* strontium molybdate(VI) (SrMoO4) (space group I41/a), at 16 gigapascals: r²SCAN volume 12.6 Å³ per atom [experiment: SrMoO4 (I41/a) at ambient pressure: volume 14.71 Å³/atom (diffraction)]
* SnY2ZnN4 (space group I-42m): MS0 hole mass (harmonic mean over directions) 1.048 m_e
* Mn2GdSi2 (space group I4/mmm), biaxially strained by +0.8% in the (001) plane: PBEsol+SOC net moment 2.06 μB per atom [experiment: unstrained Mn2GdSi2 (tetragonal ThCr2Si2-type, I4/mmm): saturation moment per atom 0.9 μB (5 K, vibrating sample magnetometry)]
* zinc carbodiimide (ZnCN2) (space group P63/mmc): GGA-PBEsol shear modulus (Hill average) 28.56 GPa, Young's modulus (Hill average) 79.55 GPa, elastic constant C11 156.4 GPa, elastic constant C12 71.96 GPa, elastic constant C13 86.38 GPa
* InNi2Pd (space group P4/mmm), biaxially strained by -1% in the (001) plane: GGA-PBEsol volume 13.5 Å³ per atom
* Sc3GaAl3N7 (space group R3m), +1% uniaxial strain along [1-100]: GGA-PBEsol hole mass (harmonic mean over directions) 0.621 m_e, energy relative to the unstrained cell 1.083 meV/atom, uniaxial stress, positive in tension 3.691 GPa
* rutile titanium(IV) oxide: r²SCAN energy relative to the P63/mmc structure -137.5 meV/atom
* SnRb2BrI3 (space group I4mm): GGA-PBEsol energy of formation -1.27 eV per atom
* Ni2PdCoFe4 (space group I4/mmm): TASK calculated band gap 0.00 eV
* V5Ta4 (space group I4/mmm): WC density of states within about 0.2 eV of the Fermi level 1.563 states/eV per atom
* C7H9N (space group C2/c), at 6 GPa: r2SCAN+D3(BJ) (remark: doubtful: the cell isn't fully relaxed) calculated band gap 3.32 eV
* VHf3C3N (space group R3m): r2SCAN+D3(BJ) density of states within about 0.2 eV of the Fermi level 0.197 states/eV per atom
* HfNbCrN3 (space group C2): HSE net moment 0.42 μB per atom
* LiSc2NbO6 (space group P21/c): GGA-PBEsol (remark: without LO-TO splitting) top optical phonon 752 cm⁻¹
* gold (Au) (space group Fm-3m), ε_[110] = +2.4%, uniaxial: WC density of states within about 0.2 eV of the Fermi level 0.290 states/eV per atom, mean Fermi velocity 13.27 10⁵ m/s
* Sc6GeTe3Se2 (space group C2/m): HISS volume 22.7 Å³ per atom